First-principles data

Na2TlInBr4 in P2/m, +1.5% uniaxial strain along [100] by PBEsol → lowest zone-center optical phonon frequency (negative if imaginary) 29.16 cm⁻¹
TiMnCu$_{2}$S$_{2}$Se$_{2}$ in Fmm2 by r2SCAN+rVV10 (remark: not the ground state) → volume 21 Å³/atom
ScAuSe2 in P-3m1 by PBEsol → volume 21 Å³/atom
4H-zinc sulfide, -0.5% uniaxial strain along [0001] by PET-MAD-S 1.6+D3(BJ) (machine-learned potential) → volume 19 Å³/atom [measured: unstrained ZnS (4-layer polytype, P63mc): volume 19.81 Å³/atom (diffraction)]
TaAl2 in P6/mmm, on the lattice of ZrAl2 by HSE06 → lowest zone-center optical phonon frequency (negative if imaginary) -29.97 cm⁻¹
ordered PbGe$_{0.25}$Sn$_{0.75}$ in P$\bar{4}$3m by PBEsol → lowest zone-center optical phonon frequency (negative if imaginary) 16.18 cm⁻¹
NbTi$_{4}$HfN$_{6}$ in P4/mmm by LDA → density of states N(E) averaged over approximately E$_{F}$ ± 0.4 eV 0.429 states/eV per atom
Sc2Br4ICl in Cm by r2SCAN+D3(BJ) → E$_{f}$ -2.2 eV atom⁻¹
Cd$_{6}$Se$_{3}$Te$_{2}$S in P31m by r2SCAN → E$_{f}$ -0.7 eV atom⁻¹
ordered Cs$_{0.5}$Li$_{0.5}$Br in P4/mmm by PBEsol → volume 38 Å³/atom
Nb2MoZn in P4/mmm, -0.75% uniaxial strain along [110] by BEEF-vdW (remark: doubtful) → avg. Fermi velocity v$_{F}$ 3.933 10⁵ m/s
YCuSTe in R-3m by LDA → E$_{f}$ -1.2 eV atom⁻¹